tetragonal Cu2TlSe2(100) slab (space group I4/mmm, No. 139), film 3.8 angstroms in thickness | r2SCAN+SOC | density of states within about 0.2 eV of the Fermi level: 0.262 states/eV per atom
orthorhombic MoB4(110) slab (space group Immm, No. 71), film 7.6 angstroms in thickness | GGA-PBE | density of states within about 0.2 eV of the Fermi level: 0.269 states/eV per atom
C54 TiSi2(010) slab, film 10.3 angstroms in thickness | GGA-PBE | density of states within about 0.2 eV of the Fermi level: 0.542 states/eV per atom
B2 RuAl (space group Pm-3m), (110) surface, 4.2 Å film | GGA-PBEsol | density of states within about 0.2 eV of the Fermi level: 1.595 states/eV per atom
tetragonal Fe2As (space group P4/nmm, No. 129) | GGA-PBEsol | density of states within about 0.2 eV of the Fermi level: 0.996 states/eV per atom | spin polarisation near the Fermi level: -73.97 % | largest spin moment on one atom: 2.176 μB [expt.: ordered moment = 1.28 μB (for Fe, neutron diffraction)]
NiS, (001)-cut slab, with a thickness of about 14 Å | GGA-PBEsol | density of states within about 0.2 eV of the Fermi level: 0.793 states/eV per atom
PtPd (space group I41/amd), (110) surface, 8.4 Å film | rev-vdW-DF2 | density of states within about 0.2 eV of the Fermi level: 2.140 states/eV per atom
orthorhombic Ti3MoN2(010) slab (space group Imm2, No. 44), film 8.3 angstroms in thickness | r²SCAN | density of states within about 0.2 eV of the Fermi level: 0.806 states/eV per atom
tetragonal PbSrNb2O6(100) slab (space group I-42m, No. 121), film 5.7 angstroms in thickness | GGA-PBE (remark: doubtful: the average over energy may be far from the value at the Fermi level itself, and can even change the other way) | density of states within about 0.2 eV of the Fermi level: 0.308 states/eV per atom
C40 NbGe2 | PBE+rVV10L | density of states within about 0.2 eV of the Fermi level: 0.449 states/eV per atom
FeCo2, (001)-cut slab, ~8 Å slab cut parallel to the {0001} planes of the hexagonal parent structure | optB88-vdW | density of states within about 0.2 eV of the Fermi level: 1.044 states/eV per atom | spin polarisation near the Fermi level: -56.24 % | largest spin moment on one atom: 2.757 μB
tetragonal ordered Zr0.5Hf0.5N(110) slab (space group P4/mmm, No. 123), film 4.5 angstroms in thickness | LDA | density of states within about 0.2 eV of the Fermi level: 0.463 states/eV per atom